Simulation summary

- Cu2O (space group Pn-3m), Rh substituting for Cu, 1 in 16: LDA (remark: doubtful: it includes the strain energy of another functional's geometry) energy of substitution 1.30 eV
- chalcopyrite silver thioaluminate, point defect Sn_Ag, site fraction 1/8: r²SCAN+rVV10 energy of substitution 2.38 eV
- NbMoS3Se (space group Pm), sheet, 1 layer: r²SCAN near-Fermi-level density of states (DOS, window half-width ≈ 0.2 eV) 0.529 states/eV per atom
- BaCaGa6SiGe (space group Amm2): MS0 (remark: doubtful: it includes the strain energy of another functional's geometry) ΔE_f -0.33 eV/atom
- TaSiGe (space group P3112, No. 151): AM05 (remark: doubtful: it includes the strain energy of another functional's geometry) mixing energy relative to TaSi2 and TaGe2 in the P6422 structure 23.60 meV per atom
- Al5P3Sb2 (space group Imm2, No. 44): evGW0@r²SCAN calculated bandgap 1.17 eV
- Ba2In5Al3 (space group P-4m2, No. 115), neutral point defect V_In (site 3 of 4), supercell size: 30 atoms, reference: pure elements: HSE06 (remark: doubtful: it includes the strain energy of another functional's geometry) ΔE_f 1.30 eV
- W2Ir3Zn (space group P4/mmm, No. 123), neutral point defect W_Zn, supercell size: 24 atoms, reference: pure elements: HSE06 (remark: doubtful: it includes the strain energy of another functional's geometry) ΔE_f 0.68 eV
- Mg2TaN3, (100) surface slab, ~10 Å thick ({11-20} of the parent hexagonal lattice), outermost Mg replaced by Ca: vdW-DF electron affinity 0.35 eV
- LaYSc2O6 (space group Pmn21), (110) surface, 9.3 Å film: PBEsol VBM depth below vacuum 4.84 eV
- PdNi5Se8 (space group F-43m, No. 216): mBEEF (remark: doubtful: it includes the strain energy of another functional's geometry) ΔE_f -0.27 eV/atom
- ZrNiCuSi2 (space group I-4m2, No. 119): HISS+SOC calculated bandgap 0.00 eV
- IrRhZnIn (space group P-43m, No. 215): r²SCAN bulk modulus 199 GPa
- ZrPt5Zn4 (space group P4/mmm), (110) surface, 6.1 Å film: r²SCAN E_vac − E_F 4.52 eV
- FeAlGe (space group P4/nmm, No. 129), (001) surface plane, 10.9-Å-thick slab: mTASK calculated bandgap 0.00 eV
- strontium selenite (space group P21/m, No. 11), (001) surface plane, 6.2-Å-thick slab: HSE06 E_surf 0.23 J m⁻²
- ScZr4Se8 (space group R-3m, No. 166), neutral point defect Zr_Se (4-fold site), supercell size: 26 atoms: mBEEF near-Fermi-level density of states (DOS, window half-width ≈ 0.4 eV) 0.456 states/eV per atom
- Y3NiAl3Ge2 (space group P-62m, No. 189), (10-10) surface plane, 6.0-Å-thick slab: r²SCAN E_vac − E_F 3.34 eV
- rocksalt scandium monoselenide (space group Fm-3m, No. 225): LDA near-Fermi-level density of states (DOS, window half-width ≈ 0.4 eV) 0.651 states/eV per atom
- Co3Pd (space group Pm-3m), (111) surface, 6.2 Å film: PBEsol near-Fermi-level density of states (DOS, window half-width ≈ 0.2 eV) 1.139 states/eV per atom, spin polarisation of the electronic states near the Fermi level -75.08 %, largest local magnetic moment (spin contribution) 1.761 μB
- Zr3TiB2 (space group Cm): mBEEF average volume per atom 15.8 Å³/atom
- Y2HfP3 (space group I4/mmm), (110) surface, 13.6 Å film: rMS-RPBEl E_vac − E_F 3.18 eV
- Rh5Al (space group Cmmm, No. 65), (010) surface plane, 11.4-Å-thick slab: LDA calculated bandgap 0.00 eV
- keatite (silicon(IV) oxide), point defect As_Si (site 1 of 2), site fraction 1/12: SCAN total spin magnetic moment of the cell 1 μB, largest local magnetic moment (spin contribution) 0.234 μB
- Nb10Mo (space group C2/m, No. 12), (001) surface plane, 6.2-Å-thick slab: PBEsol near-Fermi-level density of states (DOS, window half-width ≈ 0.2 eV) 1.122 states/eV per atom
- MgCu5Ga2 (space group P4/mmm, No. 123), neutral point defect O_i, supercell size: 32 atoms, reference: pure elements: r²SCAN+D3(BJ) (remark: doubtful: it includes the strain energy of another functional's geometry) ΔE_f -2.10 eV
- SrMgSn (space group Pnma, No. 62), (001) surface plane, 4.4-Å-thick slab: TM (remark: doubtful: it includes the strain energy of another functional's geometry) E_surf 0.76 J m⁻²
- TiTa (space group Cmmm, No. 65), (100) surface plane, 6.9-Å-thick slab: HSE12 (remark: doubtful: it includes the strain energy of another functional's geometry) E_surf 2.45 J m⁻²
- Y6PAs5 (space group C2/m, No. 12): PBEsol near-Fermi-level density of states (DOS, window half-width ≈ 0.4 eV) 0.118 states/eV per atom
- Y2Sc2AlN5 (space group C2/m, No. 12), (110) surface plane, 12.1-Å-thick slab: HISS calculated lowest direct bandgap 1.657 eV
- Mo4GaGeC2 (space group P-6m2, No. 187), (11-20) surface plane, 4.6-Å-thick slab: HISS E_vac − E_F 4.15 eV
- Ga3AlN4 (space group Fmm2, No. 42), point defect In_Al, site fraction 1/4: r²SCAN calculated widest band gap in the vicinity of the Fermi level 2.322 eV, calculated energy separation between the highest filled and lowest empty states 2.322 eV [lab value: Ga3AlN4 (alloy, P63mc): band gap = 3.95 eV (film, 106 nm, 300 K, spectroscopic ellipsometry)]